First-principles data

Formula & Space group & System & Method & Remark & Volume per atom [Å³/atom] & experiment \\
\hline
tin monophosphide & C2/m & - & rVV10 & - & 26.7 & - \\
AgAuCl6 & R-3 & biaxially strained by -1% in the (0001) plane & CHGNet 0.3.0 (machine-learned potential) & - & 24.4 & - \\
Cu3Au-type PtMn3 & - & - & HSE06 & - & 16.2 & volume 14.08 Å³/atom (diffraction) \\
Zr3Sb2 & R-3m & - & r²SCAN+SOC & - & 25.2 & - \\
Li2LuBiTe4 & P2/m & - & HISS+SOC & - & 28.7 & - \\
InAlTi6N2 & Fm-3m & - & PET-OMAD-S (machine-learned potential) & - & 14.0 & - \\
Au2KPSe4 & I222 & pressurized to 4.5 GPa & BEEF-vdW & - & 25.2 & - \\
GaSr3O & Pm-3m & - & PBEsol & - & 26.1 & - \\
SnPtTe3S & P3m1 & - & r²SCAN+D3(BJ) & - & 26.2 & - \\
B33 NiTi & Cmcm & -1% biaxial strain in the (001) plane & TM & - & 13.3 & unstrained NiTi (P21/m): volume 13.73 Å³/atom (diffraction) \\
GaNiTi & I4mm & - & r²SCAN+rVV10 & - & 13.4 & GaNiTi (P-62m): volume 14.08 Å³/atom (diffraction) \\
Ba2CuNiGe6 & Amm2 & - & PBEsol & - & 20.1 & - \\
ZnCdMg2O4 & Amm2 & - & r²SCAN+rVV10 & - & 12.8 & - \\
tetragonal copper tetraiodomercurate & - & - & r2SCAN & - & 33.4 & volume 32.45 Å³/atom (diffraction) \\
GaK2F5 & P4/mmm & - & r2SCAN & - & 16.8 & - \\
SnGe7 & P-4m2 & - & rMS-RPBEl & - & 24.9 & - \\
ZrHfN2 & P4/mmm & - & vdW-DF3-opt1 & - & 11.7 & - \\
Sr2Ba2SbBr5 & Immm & - & r²SCAN+D3(BJ)-ATM & - & 38.2 & - \\
Zr2Lu3YP6 & Amm2 & - & PBEsol & doubtful: it relaxed to a cell whose proportions differ from the given one's by over 8% & 19.5 & - \\
Ti3Ta2C2N3 & P3m1 & - & r2SCAN & - & 10.5 & - \\
ZnNi4La & Cmmm & - & SCAN+rVV10 & - & 14.2 & - \\
PbRhZrLi & F-43m & - & PET-OMAD-S+D3(BJ) (machine-learned potential) & - & 16.3 & - \\
SnZrRa2O6 & Fm-3m & biaxially strained by +2% in the (001) plane & r2SCAN & - & 15.3 & - \\
BaCO3 & R3m & +0.5% biaxial strain in the (0001) plane & HSEsol & - & 14.6 & unstrained BaCO3 (Pnma): volume 15.22 Å³/atom (diffraction) \\
Cd2MgSe3 & Cmc2_1 & biaxially strained by +1% in the (001) plane & r2SCAN & - & 28.3 & - \\
AgCu & P-6m2 & - & EAM (force field) & - & 14.9 & - \\
Zn2Ag2SrBa & P-3m1 & - & WC & - & 26.0 & - \\
LaCu2Ga3 & P6/mmm & - & PBEsol & - & 16.9 & - \\
YCaTeSe & R3m & - & PBEsol & - & 26.5 & - \\
MgRbH2F & P4/mmm & +1.5% strain applied along the [110] axis & LDA & - & 12.9 & - \\
Hf2N2S & P-3m1 & - & MS2 & - & 14.0 & - \\
MnSr2O2Cl2 & I4/mmm & +1.6% strain applied along the [001] axis & r2SCAN & - & 18.9 & - \\